DFT results

DFT-r2SCAN gives CsMg4P3 (cesium magnesium phosphide) [P4/mmm, No. 123] (in the CsMg4As3 lattice) a static dielectric constant of 15.5.

HISS predicts that the Mo-Ni-Al compound MoNiAl2 [P4/mmm, No. 123] has a volume of 13.3 Å³/atom.

DFT-r2SCAN gives Ga4P2AsSb [P3m1, No. 156] (remark: without LO-TO splitting) a highest zone-center phonon frequency of 363 cm-1.

DFT-PBEsol predicts that MgCdGe2P3As [P1] (+4.5% uniaxial strain along [010]) (remark: without LO-TO splitting) has a highest zone-center phonon frequency of 366 cm-1.

DFT-PBEsol gives AgPN2 [I-42d, No. 122] (under an applied pressure of 12 GPa) a lowest optical phonon at the zone centre (negative if imaginary) of 100.5 cm⁻¹, a mean electronic relative permittivity of 6.176, a long-wavelength refractive index (mean over directions) of 2.485 and a birefringence (extraordinary less ordinary index) of -0.078.

optB88-vdW gives the Sc-Pd-Ni compound Sc3Pd2Ni [P4/mmm, No. 123] (-3% uniaxial deformation along [110]) a volume of 17.0 Å³/atom.

DFT-PBEsol predicts that Be2SnSiP4 [I-4] has a bulk modulus of 87 GPa.

DFT-PBEsol gives the Ti-Pt-Li compound Ti4PtLi [P4/mmm, No. 123] (biaxially strained by -2.4% in the (110) plane, cell otherwise fixed) a density of states within about 0.2 eV of the Fermi level of 0.552 states/eV per atom, an energy relative to the unstrained cell of 10.97 meV/atom and a mean in-plane stress, positive in tension of -4.905 GPa.

DFT-PBEsol gives TbY2Si6 (terbium yttrium silicide) [R-3m, No. 166] (remark: not the ground state) a lowest optical phonon at the zone centre (negative if imaginary) of 96.17 cm⁻¹.

DFT-r2SCAN gives ZrAlCN [R3m, No. 160] a formation energy of -0.93 eV/atom.

DFT-PBEsol gives ZrNiCuAl [P-3m1] a volume of 14.6 Å³/atom.

DFT (LDA) gives K2TlCl3 [Immm] a lowest optical phonon at the zone centre (negative if imaginary) of 48.41 cm⁻¹.

HISS gives the V-Mn-Al compound VMnAl2 [F-43m, No. 216] a calculated smallest direct gap of 0.653 eV.

AM05 predicts that the Sc-Mn-Ir-Sn compound Sc2MnIr2Sn [P-3m1, No. 164] (remark: doubtful: it includes the strain energy of another functional's geometry) has a formation energy of -0.52 eV/atom.

DFT-PBEsol predicts that anatase TiO2 [I4_1/amd, No. 141] has a volume of 11.3 Å³/atom. When TiO2 (I41/amd) is measured, the volume is 12.01 Å³/atom (diffraction).

DFT-r2SCAN gives K3InBr4 (potassium indium bromide) [I4/mmm, No. 139] (biaxially strained by +3.6% in the (001) plane) (remark: without LO-TO splitting) a highest zone-center phonon frequency of 129 cm-1.

HSEsol predicts that HfPt2 [I4/mmm] has a volume of 16.7 Å³/atom.

DFT-PBEsol predicts that the Hf-Ni compound Hf2Ni [I4/mcm, No. 140] has a volume of 17.3 Å³/atom. When it is measured, the volume is 17.95 Å³/atom (diffraction).

vdW-DF3-opt2 gives the W-Pt-Ir compound W2PtIr [Amm2, No. 38] (in the W2PtAg lattice) a density of states within about 0.2 eV of the Fermi level of 0.789 states/eV per atom.

DFT-r2SCAN gives BaScTe3 [C2/m] (remark: doubtful: it relaxed to a cell whose proportions differ from the given one's by over 8%) a mean electron effective mass of 0.55 m_e.

DFT-HSE06 gives Ag2Sr2AsPO8 [Amm2, No. 38] (remark: doubtful: it includes the strain energy of another functional's geometry) an energy of mixing from SrAgAsO4 and SrAgPO4 in the Cmcm structure of 3.764 meV/atom.

DFT-HSE06 predicts that wurtzite GaN [P63mc] (+3% biaxial strain in the (10-10) plane) has a calculated band gap of 2.70 eV. As measured, unstrained GaN (wurtzite, P63mc) has a band gap of 3.4 eV (optical).

DFT-r2SCAN gives chalcopyrite MgSiAs2 [I-42d] (+3.6% shear strain between [001] and [100]) a calculated band gap of 1.45 eV. In experiments on unstrained MgSiAs2 (I-42d), the optical gap is 1.83 eV (at an unstated temperature).

DFT-r2SCAN predicts that the Hf-Rh-Zn-Ga compound Hf3Rh6Zn2Ga [Immm, No. 71] has a density of states within about 0.4 eV of the Fermi level of 0.434 states/eV per atom, a highest zone-centre vibration of the computed cell of 203.8 cm⁻¹ and an energy of mixing from HfRh2Zn and HfRh2Ga in the Fm-3m structure of -3.959 meV/atom.